Within PBEsol+DMFT, FePtNi2B2 (Fmm2) is found to have a highest long-lived on-site d-electron moment in the paramagnetic (PM) phase of 1.209 μ_B, an instantaneous d-shell moment (maximum over sites) of 2.075 μ_B and a QP mass enhancement of 2.073.
Na2SrBr4 (C2/m) was studied in PET-OMAD-S (machine-learned potential), where its G$_{VRH}$ equals 5.37 GPa, its aggregate Young's modulus Y (VRH) equals 14.32 GPa, its max. Γ phonon freq. (computed cell) equals 173.6 cm-1, its VRH Poisson's ratio equals 0.333, its longitudinal acoustic velocity (polycrystalline average) equals 2.520 km s⁻¹ and its aggregate shear-wave velocity V$_S$ equals 1.262 km s⁻¹.
MgZn4S4Se (R3m) (+3% biaxial strain in the (0001) plane, other dimensions held) was studied in SOGGA, where its strain-induced change in total energy equals 17.40 meV atom⁻¹ and its avg. in-plane stress (+ = tension) equals 4.467 GPa.
Within HSE06 hybrid DFT, BiNbO$_4$ (bismuth niobate) (Cmc2$_1$) (+1.5% uniaxial strain parallel to [010]) is found to have a calculated E$_g$^dir of 3.982 eV. As measured, unstrained BiNbO4 (P-1) has a band gap of 3.36 eV (powder, diffuse reflectance).
Within r²SCAN+D3(BJ)-ATM, AsRhSe (P2$_1$3) is found to have an E$_f$ of -0.69 eV per atom.
Within r2SCAN meta-GGA, Ga2B4As3Sb3 (P3m1) is found to have an average electron effective mass of 0.16 m_e.
Within HSE06 hybrid DFT, Nb2AsP (Pc) (+5.4% shear strain between [100] and [010]) is found to have a strain-induced change in total energy of 13.54 meV atom⁻¹ and a τ of 4.322 GPa.
Within RS-DDH, the rubidium potassium thallium chloride Rb2KTlCl4 (P2/m, monoclinic) is found to have a calculated energy band gap of 6.61 eV.
Al$_3$Ti$_2$W (Cmmm) was studied in GGA-PBEsol, where its longitudinal acoustic velocity (polycrystalline average) equals 6.052 km s⁻¹, its aggregate shear-wave velocity V$_S$ equals 3.303 km s⁻¹ and its elastic Debye temperature θ$_D$ equals 440.8 K.
Within r2SCAN meta-GGA, Hg$_2$Mg$_2$S$_5$Zn (R3m) is found to have a D$_{calc}$ of 4.805 g/cm³, an average nearest-neighbor distance of 2.449 Å, a lattice constant a of 4.035 Å, a cell parameter along the c axis of 49.67 Å and a ⟨d⟩ from the Mg site to its 4 NNs of 2.451 Å.
Within r2SCAN meta-GGA, Ge$_4$HfNi$_2$Zr (P4mm) (remark: doubtful: the cells may be in different spin or electronic states, so their differences needn't come from the stated change) is found to have an average DOS within approximately ±0.2 eV of the Fermi level of 0.568 states/eV per atom.
InAlPSb (R3m) (on the lattice of InGaPSb) was studied in r2SCAN meta-GGA (remark: without LO-TO splitting), where its highest-frequency Γ mode without LO–TO splitting equals 427 cm-1.
Within r2SCAN meta-GGA, Bi$_3$SbSi$_2$Zn$_2$ (C2) is found to have a lowest ω$_{opt}$(Γ) (< 0 if imaginary) of 40.07 cm-1.
Pt$_3$Se$_4$Te$_2$ (P3m1) was studied in rVV10, where its lowest ω$_{opt}$(Γ) (< 0 if imaginary) equals 28.93 cm-1.
Within DFT-LDA, InSbTi (P4/nmm) is found to have an average volume per atom of 20.6 A^3/atom.
Within AM05, Pt2Si (I4/mmm) (-2% uniaxial strain along [001]) is found to have an average DOS within approximately ±0.2 eV of the Fermi level of 0.298 states/eV per atom, a mean Fermi speed of 8.755 10⁵ m/s, a strain-induced change in total energy of 3.532 meV atom⁻¹ and a stress along the uniaxial loading direction (positive for tension) of -3.603 GPa.
Be$_2$CdS$_4$Zn (Pc) (fixed Be$_2$ZnCdSe$_4$ cell) was studied in HSE06 hybrid DFT (remark: without LO-TO splitting), where its highest-frequency Γ mode without LO–TO splitting equals 474 cm-1.
AgAuMg$_2$ (I$\bar{4}$m2) was studied in r2SCAN meta-GGA, where its E$_f$ equals -0.38 eV per atom.
Within PET-OMat-S (machine-learned potential), Al$_3$AuZr$_2$ (R$\bar{3}$m) (remark: without LO-TO splitting) is found to have a highest-frequency Γ mode without LO–TO splitting of 449 cm-1.
Ga$_2$O$_5$Zn$_2$ (R3m) was studied in MACE-MPA-0+D3(BJ) (machine-learned potential), where its E$_f$ equals -1.82 eV per atom.
BaP$_2$SrZn (Cmc2$_1$) was studied in PBE0, where its calculated E$_g$^dir equals 2.119 eV, its G$_{VRH}$ equals 28.02 GPa, its aggregate Young's modulus Y (VRH) equals 69.96 GPa, its VRH Poisson's ratio equals 0.249, its longitudinal acoustic velocity (polycrystalline average) equals 4.387 km s⁻¹ and its aggregate shear-wave velocity V$_S$ equals 2.538 km s⁻¹.
Al$_7$AuCa$_2$ (P4mm) was studied in HSE06 hybrid DFT, where its E$_f$ equals -0.38 eV per atom.
Within r2SCAN meta-GGA, K$_2$SSbScTe$_3$ (Pm) (+1.2% uniaxial strain parallel to [001]) is found to have a lowest ω$_{opt}$(Γ) (< 0 if imaginary) of 49.83 cm-1, a mean high-frequency relative permittivity of 8.276 and a mean long-wavelength refractive index of 2.877.
Within DFT-LDA, HfRh$_9$V$_2$ (P$\bar{3}$m1) (+1.6% equibiaxial strain in (0001)) is found to have a calculated energy band gap of 0.00 eV.